crystal	symmetry	system	functional	remark	result	lab value
NbPd2	I4/mmm	-	PET-OMat-S (machine-learned potential)	-	enthalpy of formation -0.4 eV per atom	-
HfTiRh6 intermetallic	#123	-	r2SCAN	-	enthalpy of formation -0.7 eV per atom	-
ZrRuFeSn intermetallic	#216	+0.8% [110] uniaxial strain	rMS-RPBEl	-	cell volume per atom 16 Å³/atom	-
Zr4InB2Se	P-6m2	-	SevenNet-0 (machine-learned potential)	-	cell volume per atom 18 Å³/atom	-
V6Mn4CoPd intermetallic	#139	-	PBEsol	-	cell volume per atom 12 Å³/atom	-
K3In2Br5 (potassium indium bromide)	#139	strained +3.38% in shear between [110] and [001]	r2SCAN	-	frequency of the lowest Γ-point optical mode (negative values denote imaginary frequencies) 11.93 cm^-1	-
Nb2S3O	#6	-	TM	-	near-Fermi-level density of states (DOS, window half-width ≈ 0.4 eV) 0.486 states/eV per atom	-
tetragonal yttrium orthophosphate	-	-	r2SCAN+rVV10	-	enthalpy of formation -3.4 eV per atom	-
marcasite-type iridium pernitride	-	-	r2SCAN	without LO-TO splitting	top zone-centre optical mode 945 cm^-1	-
gray selenium	-	-3% (0001) biaxial strain, out-of-plane dimension fixed	rev-vdW-DF2	doubtful: two programs disagree under rev-vdW-DF2	calculated minimum direct energy gap 0.455 eV	unstrained Se (P3221): smallest direct gap = 1.95 eV (at an unstated temperature)
Hf4C3O	#65	-	PET-OMAD-S (machine-learned potential)	-	polycrystalline shear modulus in the Voigt-Reuss-Hill approximation 150.4 GPa; Young's modulus E in the Hill approximation 370.2 GPa; Poisson's ratio ν_H in the Hill approximation 0.231; longitudinal sound velocity v_l (polycrystalline) 5.708 km/s; speed of sound (shear waves, polycrystal) 3.377 km/s; elastic Debye temperature θ_D 485.7 K	-
Ag2CdSiTe4	#121	-	HSE06	-	calculated band gap 1.1 eV	-
MgY2SiO6	#87	at the lattice parameters of MgLa2SiO6	HSE06	-	calculated minimum direct energy gap 5.224 eV	-
MgYCuZn intermetallic	#216	-	HSE06	-	bulk elastic modulus 64 GPa	-
Ag2HgGeS2Te2	#5	-	PBEsol	-	frequency of the lowest Γ-point optical mode (negative values denote imaginary frequencies) 23.60 cm^-1	-
Cu3TaS3Te	R3m	-	PBEsol	-	cell volume per atom 21 Å³/atom	-
AgCdAsS4	I-4	-	MACE-MPA-0 (machine-learned potential)	without LO-TO splitting	top zone-centre optical mode 347 cm^-1	-
In2AlN3 (indium aluminum nitride)	#6	-	vdW-DF-C09	doubtful: it includes the strain energy of another functional's geometry	enthalpy of formation -0.6 eV per atom	-
InCdF3 (indium cadmium fluoride)	#221	-	mBJ	-	calculated minimum direct energy gap 4.144 eV	-
Nb2TiNi intermetallic	#99	-	MACE-MPA-0 (machine-learned potential)	doubtful: the cell is unstable against strain in DFT	elastic stiffness coefficient c11 221.6 GPa; elastic stiffness coefficient c12 122.0 GPa; elastic stiffness coefficient c13 147.1 GPa; elastic stiffness coefficient c33 235.6 GPa; elastic stiffness coefficient c44 41.22 GPa	-
AlGaV2O8 (aluminum gallium vanadium oxide)	#8	-	EV93	-	ε_∞ (isotropic average) 5.101; polarization-averaged long-wavelength refractive index 2.259	-
Zr2CO	#166	+0.5% [0001] uniaxial strain	OFR2	-	cell volume per atom 13 Å³/atom	-
K5AuO2Se	#123	-	MVS	-	electron band mass 0.93 m_e	-
FeCu3C6N6	P-31m	-	PBEsol	-	net magnetization 0.1 μB/atom	-